Within r2SCAN+U+rVV10, CsCuCl₃ (cesium copper chloride) [P6₁22] is found to have a volume of 26.4 Å³/atom. When it is measured, the volume is 26.94 Å³/atom (diffraction).

Within r2SCAN+rVV10, C₁₁H₁₃NO [P2₁] is found to have a volume of 8.6 Å³/atom.

intermetallic Er₂Mg₂Ru [I4/mmm] was studied in r²SCAN, where its volume equals 23.1 Å³/atom.

Fr₂EuH₄ (francium europium hydride) [I4/mmm] was studied in r2SCAN+rVV10, where its volume equals 25.3 Å³/atom.

Within r²SCAN, LaRu4B4 [P42/n] is found to have a volume of 12.7 Å³/atom. Experimentally, it has a volume of 12.68 Å³/atom (diffraction).

Within r2SCAN+rVV10, Y₆WTe₂ (yttrium tungsten telluride) [P6̄2m] is found to have a volume of 27.7 Å³/atom.

intermetallic Rh₅In₃ [Cmmm] was studied in r²SCAN, where its volume equals 15.8 Å³/atom.

Ti₁₀Ga₃As₃ (titanium gallium arsenide) [P6̄2m] was studied in r²SCAN, where its volume equals 16.0 Å³/atom.

Within r²SCAN, intermetallic Ba₃Mg₃In₈ [Immm] is found to have a volume of 29.3 Å³/atom.

Within r²SCAN, Ti₅B₂As [I4/mcm] is found to have a volume of 13.4 Å³/atom.

SrIrGaAl3 [Pmma] was studied in r²SCAN, where its volume equals 19.7 Å³/atom.

TiRhIr2Al4 [R-3m] was studied in r²SCAN, where its volume equals 13.9 Å³/atom.

Sr₂NiTiO₆ (strontium nickel titanium oxide) [Fm3̄m] was studied in r2SCAN+U, where its volume equals 11.2 Å³/atom.

Within r²SCAN, Mg3TiNi4 [P4/mmm] is found to have a volume of 13.8 Å³/atom.

Within r²SCAN, intermetallic LaMnIn₅ [P4/mmm] is found to have a volume of 25.2 Å³/atom.

Within r2SCAN+U, AlVW₂O₈ (aluminum vanadium tungsten oxide) [P2/c] is found to have a volume of 10.4 Å³/atom.

intermetallic V₂Ni₃Rh₃ [Pmmm] was studied in r²SCAN, where its volume equals 12.3 Å³/atom.

Ra₂MgPaO₆ (radium magnesium protactinium oxide) [Fm3̄m] was studied in r²SCAN, where its volume equals 15.7 Å³/atom.

Within r2SCAN+rVV10, CuNb2Se4 [P3m1] is found to have a volume of 20.3 Å³/atom.

ZrPd9Ga2 [P4/mmm] was studied in r²SCAN, where its volume equals 15.1 Å³/atom.

Within r²SCAN, YAsO₄ [P2₁/c] is found to have a volume of 12.4 Å³/atom. Measurements on YAsO4 (I41/amd) find a volume of 12.40 Å³/atom (diffraction).

Within r2SCAN+rVV10, Pb₄TeSe₃ [Cmmm] is found to have a volume of 30.2 Å³/atom.

Within r²SCAN, intermetallic Ni₆ZnAl₃ [P2₁/m] is found to have a volume of 11.4 Å³/atom.

intermetallic YPt₂Sn₂ [P4/nmm] was studied in r²SCAN, where its volume equals 21.8 Å³/atom.